CaSn2S5 (P-1), (110) surface plane, d_slab = 7.7 Å by vdW-DF -> calculated min. direct gap 0.810 eV
monoclinic Cu2SiS3, (010) surface plane, d_slab = 11.0 Å by PBEsol -> calculated min. direct gap 1.127 eV; vs experiment: bulk Cu2SiS3 (Cc): band gap = 2.56 eV (powder)
Hg3STe2 (I-4m2), (100) surface plane, d_slab = 4.5 Å by HSE06 -> calculated min. direct gap 1.606 eV
LaPbSbO6 (P312), (11-20) surface plane, d_slab = 10.9 Å by HISS -> calculated min. direct gap 3.968 eV
CaHfS3 (Pnma) by r2SCAN -> calculated min. direct gap 1.824 eV
Cu2TiTe3 (P21/m), free-standing 2D crystal, 2-layer by HSE06+D3(BJ) (remark: doubtful) -> calculated min. direct gap 0.422 eV
lead sulfide (P21/m) by HSE06 -> calculated min. direct gap 1.086 eV; vs experiment: PbS (rocksalt, Fm-3m): smallest direct gap = 0.41 eV (300 K)
SrPtH4 (Immm) by HSEsol -> calculated min. direct gap 2.835 eV
Al2PSb (I-42d), (110) surface plane, d_slab = 10.3 Å by HSE06 -> calculated min. direct gap 1.608 eV
SrO4Cl2 (Ccce) by HSEsol -> calculated min. direct gap 4.329 eV
magnesium sesquicarbide (C2/m), (100) surface plane, d_slab = 4.7 Å by mBEEF -> calculated min. direct gap 2.179 eV
ZnTiO3 (Cmc21), (110) surface, 11.8 Å film by HSE06 -> calculated min. direct gap 4.569 eV; vs experiment: bulk ZnTiO3 (R-3): band gap = 3.06 eV
Pb4SnS4Se (Cm), (010) surface, 8.4 Å film by HSE03 -> calculated min. direct gap 1.760 eV
MgCd4O5 (I-4), (100) surface plane, d_slab = 15.7 Å by HSE06 -> calculated min. direct gap 0.870 eV
Al5P2AsSb2 (R3m), (11-20) surface, 4.1 Å film by HSE06 -> calculated min. direct gap 2.484 eV
CsCNSe (Pnma), (010) surface plane, d_slab = 9.5 Å by WC -> calculated min. direct gap 3.970 eV